{"formula": "C4H6N6S3", "sg": "No. 15", "xc": "HSE06+D3(BJ)", "remark": "doubtful", "average electron effective mass [m_0]": 4.76}
{"formula": "MnFeSi4", "sg": "No. 123", "xc": "WC", "remark": "doubtful: it includes the strain energy of another functional's geometry", "E_f [eV per atom]": -0.42}
{"formula": "AlBN2", "sg": "No. 156", "case": "+1.5% biaxial strain in the (0001) plane", "xc": "r²SCAN", "cell volume per atom [A^3/atom]": 8.4}
{"formula": "La2AgPtGa4Al8", "sg": "No. 139", "xc": "r²SCAN", "cell volume per atom [A^3/atom]": 19.2}
{"formula": "HfPo", "sg": "No. 225", "xc": "HSE06", "calculated band-gap energy [eV]": 0.00}
{"formula": "U2N2Te", "sg": "No. 139", "xc": "PBEsol", "cell volume per atom [A^3/atom]": 18.1, "expt.": "volume = 19.80 Å³/atom (diffraction)"}
{"formula": "Zn3Sb2", "sg": "No. 12", "xc": "PET-MAD-S 1.6 (machine-learned potential)", "cell volume per atom [A^3/atom]": 25.2}
{"formula": "C2F6Se", "sg": "P21/m", "xc": "HSE06+D3(BJ)", "calculated direct band gap [eV]": 4.087}
{"formula": "Ag2Al3", "sg": "No. 139", "case": "on the lattice of Ru2Al3", "xc": "PBEsol", "density of states within about 0.2 eV of the Fermi energy [states/eV per atom]": 0.403}
{"formula": "HfTaCoSi2", "sg": "No. 119", "xc": "PBEsol+DMFT", "largest paramagnetic-state d-shell local moment at long times [μ_B]": 0.475, "largest instantaneous d-shell moment m_inst [μ_B]": 1.494, "quasiparticle mass enhancement": 1.328}
{"formula": "FeCo10Ni", "sg": "No. 25", "case": "at 20 GPa", "xc": "PBEsol+DMFT", "largest paramagnetic-state d-shell local moment at long times [μ_B]": 0.972, "largest instantaneous d-shell moment m_inst [μ_B]": 2.039, "quasiparticle mass enhancement": 1.849}
{"formula": "TiV3SSe7", "sg": "Pm", "xc": "OFR2", "remark": "doubtful: it includes the strain energy of another functional's geometry", "E_f [eV per atom]": -0.89}
{"formula": "AgMnTiS4", "sg": "No. 74", "case": "+3% biaxial strain in the (001) plane, other dimensions held", "xc": "r²SCAN", "density of states within about 0.4 eV of the Fermi energy [states/eV per atom]": 0.274, "maximum spin magnetic moment on a single atom [μ_B]": 3.926, "energy relative to the unstrained structure [meV/atom]": 17.45, "mean in-plane stress (negative in compression) [GPa]": 4.472}
{"formula": "Mg6Pd8ZnCd", "sg": "Cmmm", "xc": "r²SCAN", "ρ [g/cc]": 7.822, "average distance from each atom to its closest neighbor [Å]": 2.715, "lattice constant a [Å]": 6.037, "cell length b [Å]": 13.71, "c-axis length [Å]": 6.028, "mean Pd-site bond distance (CN = 12) [Å]": 2.830}
{"formula": "Cs2RbRuF6", "sg": "No. 87", "xc": "PBEsol", "density of states within about 0.2 eV of the Fermi energy [states/eV per atom]": 0.820, "degree of spin polarisation around EF [%]": -99.98, "maximum spin magnetic moment on a single atom [μ_B]": 0.613}
{"formula": "B2PAs", "sg": "No. 160", "case": "+2.4% biaxial strain in the (10-10) plane, other dimensions held", "xc": "PBEsol", "calculated direct band gap [eV]": 2.515}